* B20 CoGe in P213, at p = 8 GPa: DFT-HSE06 calculated VBM–CBM gap 0.00 eV [expt.: CoGe (P213) at ambient pressure: band gap 0 eV (metallic, no gap)]
* indium aluminum selenide (InAlSe3) in Cm: SevenNet-l3i5+D3(BJ) (machine-learned potential) atomic volume 24.1 Å³/atom
* tantalum niobium carbide (TaNb2C3) in P-6m2, lattice parameters set to TaNb2N3 values: PET-OMat-S (machine-learned potential) B0 341 GPa
* hafnium platinum silicide (HfPt6Si6) in P6/mmm, at p = 10 GPa: TPSS calculated VBM–CBM gap 0.00 eV
* Sn2S2SeTe in P3m1, under biaxial strain of -2% in the (0001) plane: PBE+D3(BJ) out-of-plane strain normal to (0001) 1.904 %
* SnSiSe4 in C2, -4.5% biaxial strain in the (010) plane: GLLB-SC calculated VBM–CBM gap 1.76 eV
* wurtzite BN, uniaxially strained by +0.5% along [0001]: non-SCC DFTB (tight binding) atomic volume 6.4 Å³/atom [expt.: unstrained BN (F-43m): volume 5.91 Å³/atom (diffraction)]
* Mg2ZnO3 in P-3m1, -1.6% uniaxial strain along [0001]: rigid-ion Morse (force field) strain-induced change in total energy 2.051 meV atom⁻¹, σ (uniaxial, tension positive) -4.345 GPa
* HgPNI2 in Amm2, at p = 2 GPa: rev-vdW-DF2 hole effective mass (harmonic mean over directions) 0.819 m_0
* B2NAs in Pmm2: GFN1-xTB (tight binding) (remark: doubtful: it relaxed to a cell whose proportions differ from the given one's by over 8%) atomic volume 11.6 Å³/atom
* Y-Ag-In compound YAg4In in F-43m, under biaxial strain of -0.5% in the (001) plane: PET-MAD-S 1.6 (machine-learned potential) atomic volume 20.0 Å³/atom
* indium scandium aluminum nitride (InSc2AlN4) in P-4m2, uniaxially strained by -0.75% along [100]: DFT-PBE (remark: doubtful) hole effective mass (harmonic mean over directions) 1.089 m_0